Crystal; Symmetry; System; Method; Result; measured
Ga24TiSi7C8N24; Cm, no. 8; element: N; r2SCAN, initial state alone; "mean initial-state N 1s core-level binding energy 394.87 eV; site-to-site spread (max − min) of N 1s binding energies in the initial-state approximation 0.30 eV"; -
Sr3CaO4 (310) surface; Pm-3m, no. 221; -; r2SCAN meta-GGA; E_surf 0.87 J m⁻²; -
LaScNiP2; P63mc; -; r2SCAN meta-GGA; average volume per atom 19.0 Å^3/atom; -
Sc3Se; Pnma; (011) surface; r2SCAN meta-GGA; work function Φ 2.75 eV; -
Cu2CdGeTeSe3; Cm, no. 8; -; r2SCAN meta-GGA; ΔE for the lowest-energy site swap of two unlike atoms 0.28 eV; -
CuTaO3; R-3c; -; derived from a search for surface states (r2SCAN); semilocal E_g(surface)/E_g(bulk) 100 %; -
Cu6SnGe; Pmm2; (010) surface; r2SCAN meta-GGA; work function Φ 4.54 eV; -
MgNi4Zn8; I4/mmm; (100) surface, sites: 1; RPA, on RPBE's structures; RPA adsorption energy of H -0.44 eV; -
NdSbO4; P2_1/c, no. 14; -; r2SCAN meta-GGA; heat of formation -2.56 eV per atom; -
SrZn2As2; P-3m1, no. 164; -; a search for surface states (r2SCAN); calculated band gap of the surface at the semilocal level 0.68 eV; -
Er7PtS5; Cmcm, no. 63; Vac(S)[0], S-rich; r2SCAN meta-GGA; formation energy E_f 4.61 eV; -
Mg18Zn8TiO27; R-3m; -; r2SCAN meta-GGA; "crystallographic density D_x 4.66 g cm⁻³; signed distance to the hull of all other phases (positive above) 84 meV atom⁻¹; cohesive energy per atom 4.81 eV per atom"; -
Ba5Y8Mn4O21; I4/m; gap: HSE06, wavelength: 589, thickness: 500; r2SCAN+U with independent particles and HSE06's gap, at long wavelengths; "static refractive index in the independent-particle approximation 2.00; IPA birefringence Δn(0) in the static limit 0.025"; -
Ga4As3P; P-43m, no. 215; -; a fit to the RPA's screening (on r2SCAN's bands); range-separation parameter 1.20 Å⁻¹; -
MgZn3S4; P-43m; -; G₀W₀@r2SCAN; one-shot GW band gap 4.07 eV; Zn0.75Mg0.25S (alloy, P63mc): band gap = 3.95 eV (film, 300 K, optical transmission)
Cu16InAl15Se24S8; P1, no. 1; gap: own, wavelength: 589, thickness: 500; r2SCAN meta-GGA; "calculated offset of the absorption edge above E_g 0.13 eV; calculated Kane energy E_P of the lowest direct interband transition 1.40 eV; refractive index at a wavelength of 589 nm 2.56; Δn at 589 nm 0.039"; -
Ta4N5 (001) surface; I4/m, no. 87; -; r2SCAN meta-GGA; E_surf 1.53 J m⁻²; -
La3Al5O12; Ia-3d; -; r2SCAN meta-GGA; "crystallographic density D_x 5.18 g cm⁻³; signed distance to the hull of all other phases (positive above) 70 meV atom⁻¹; cohesive energy per atom 6.66 eV per atom"; -
Cu2Ga2Te3Se; C2, no. 5; -; HSEsol; calculated band-gap energy 1.34 eV; -
LaMnSi; P4/nmm, no. 129; -; r2SCAN meta-GGA; bulk modulus B_0 61 GPa; -
Bi3InO6; R-3; -; r2SCAN meta-GGA; calculated band-gap energy 2.72 eV; -
Ba2Ca3Mg2; Cmmm, no. 65; -; r2SCAN+rVV10; average volume per atom 42.0 Å^3/atom; -
Y3Cu3Sb4; I-43d, no. 220; -; r2SCAN+rVV10; average volume per atom 21.7 Å^3/atom; -
TiGeO4; Cmmm, no. 65; -; r2SCAN meta-GGA; optical dielectric constant calculated with r2SCAN 5.38; -